First-principles data

crystal	space group	case	experimental value	method	remark	result
B4 Fe1 Mn4 Ni1	C2/m, #12	on the lattice of W4FeNiB4	-	revPBE	-	average DOS within approximately ±0.2 eV of the Fermi level 0.590 states/eV per atom; spin polarization around the Fermi energy -15.70 %; largest local magnetic moment (spin contribution) 2.909 Bohr magnetons
gold (Au)	-	-	-	PBEsol+SOC	-	average DOS within approximately ±0.2 eV of the Fermi level 0.310 states/eV per atom; mean Fermi speed 12.59 10⁵ m/s
SnMoO5	Amm2	at 5 GPa	-	r2SCAN+D3(BJ)	doubtful	average DOS within approximately ±0.2 eV of the Fermi level 0.115 states/eV per atom
neodymium cuprate (Nd₂CuO₄)	I4/mmm, #139	-1.5% biaxial strain in the (001) plane	unstrained Nd2CuO4 (I4/mmm): ordered moment = 1.3 μB (for Nd, 0.4 K, neutron diffraction)	r²SCAN	-	average DOS within approximately ±0.2 eV of the Fermi level 1.256 states/eV per atom; spin polarization around the Fermi energy 93.82 %; largest local magnetic moment (spin contribution) 2.819 Bohr magnetons; strain energy per atom 7.634 meV/atom; average in-plane normal stress (+ tensile, − compressive) -6.311 GPa